Crystal; Symmetry; Case; expt.; Method; Remark; Result
ordered ZnS0.75Se0.25; P3m1; -; -; PBEsol; -; "stiffness matrix element C33 143.0 GPa; stiffness matrix element C44 26.95 GPa; Poisson's ratio (Voigt–Reuss–Hill average) 0.310; polycrystalline longitudinal sound velocity 5.093 km/s; shear sound speed (polycrystalline) 2.671 km/s; elastic-constant Debye temperature TD 327.8 K"
TaNbW2S8; P-6m2; -; -; GFN1-xTB (tight binding); -; "N(E) within ~0.4 eV of EF 0.473 states/eV per atom; modulus of rigidity (Hill average) 23.86 GPa; E_VRH 63.08 GPa; stiffness matrix element C11 165.6 GPa; stiffness matrix element C12 43.80 GPa; stiffness matrix element C13 14.02 GPa"
HfSn3S8; R-3m; +0.5% biaxial strain in the (0001) plane; -; PBEsol; -; calculated VBM–CBM gap 0.6 eV
YScInN3; P3m1; -; -; PBE; -; average electronic part of the relative permittivity 9.134
CoPdGe2; P21; -; -; PBEsol; -; formation energy from the elements -0.3 eV per atom
ZrPtS4; P2/m; -; -; TASK; -; effective mass of electrons 0.47 m0
BeTiCTe; I212121; -; -; PET-MAD-S 1.6 (machine-learned potential); doubtful: it relaxed to a cell whose proportions differ from the given one's by over 8%; bulk modulus K 76 GPa
CeB6; Pm-3m; +1% uniaxial strain along [111], other dimensions held; -; SevenNet-l3i5 (machine-learned potential); -; lowest Γ-point phonon frequency excluding acoustic modes (imaginary reported as negative) 136.1 cm-1
Cs2SnF6; Fm-3m; -; -; PBEsol; -; bulk modulus K 14 GPa
zircon-type ScPO4; -; +1% biaxial strain in the (001) plane, other dimensions held; -; rSCAN; -; calculated lowest direct band-gap energy E_dir 5.317 eV
HfSn3O8; P-42m; -; -; PBEsol; -; mean atomic volume 11 Å³/atom
rutile VO2; -; -; -; PBEsol; -; lowest Γ-point phonon frequency excluding acoustic modes (imaginary reported as negative) -236.9 cm-1
SnVSeTe3; P3m1; -; -; LDA; doubtful: it includes the strain energy of another functional's geometry; formation energy from the elements -0.1 eV per atom
FePtPdNi; Pmmm; +1.5% biaxial strain in the (010) plane, other dimensions held; -; PBEsol; -; "⟨dNN⟩ 2.638 Å; d_min(Fe–first shell) 2.638 Å; distance from iron to the furthest atom in its first coordination sphere 2.705 Å"
Mg2AgCd; Fm-3m; +2% uniaxial strain along [111], other dimensions held; -; PET-MAD-S 1.6 (machine-learned potential); -; "strain energy Es 2.764 meV per atom; uniaxial stress (+ tensile, − compressive) 2.239 GPa"
Hf3Nb3CrN7; Cm; +1.5% biaxial strain in the (010) plane; -; LDA; -; "distance from chromium to the furthest atom in its first coordination sphere 2.308 Å; ε⊥ (normal to the (010) plane) -1.055 %"
In2GaAlS6; R3; -; -; PBEsol; -; orientationally averaged effective hole mass (harmonic average) 0.634 m0
ordered ZnS0.5Se0.5; R-3m; -; -; PET-MAD-S 1.6 (machine-learned potential); -; mean atomic volume 17 Å³/atom
wolframite-type ScTaO4; P2/c; -; -; PBEsol; without LO-TO splitting; highest Γ-point phonon frequency 816 cm-1
Pb3Zr2Se7; I4/mmm; -; -; PBEsol; -; "mass density 6.822 g/cm3; ⟨dNN⟩ 2.708 Å; lattice parameter a 5.186 Å; c lattice constant 24.56 Å; average distance from the Se site to its 2 nearest neighbors 2.651 Å"
Ta3AlC2; P63/mmc; -; -; WC; -; N(E) within ~0.4 eV of EF 0.204 states/eV per atom
CuBiPCl; R3m; at 1 GPa; -; PBE; -; mean atomic volume 26 Å³/atom
TiMo2ReS8; Imm2; +0.5% uniaxial strain along [100]; -; PBE+D3(BJ); -; "N(E) within ~0.4 eV of EF 0.186 states/eV per atom; strain energy Es 0.217 meV per atom; uniaxial stress (+ tensile, − compressive) 1.010 GPa"
wurtzite InN; P63mc; -; "Knoop hardness = 1140 kgf/mm² (wurtzite), Debye temperature = 660 K (calorimetric, fit over narrow temperature range, heat capacity Debye fit); InN (P63mc): C44 = 55 GPa (film, grazing-incidence inelastic x-ray scattering)"; PBE; -; "stiffness matrix element C44 46.78 GPa; Poisson's ratio (Voigt–Reuss–Hill average) 0.309; empirical Vickers hardness estimate 7.998 GPa; polycrystalline longitudinal sound velocity 5.374 km/s; shear sound speed (polycrystalline) 2.823 km/s; elastic-constant Debye temperature TD 372.3 K"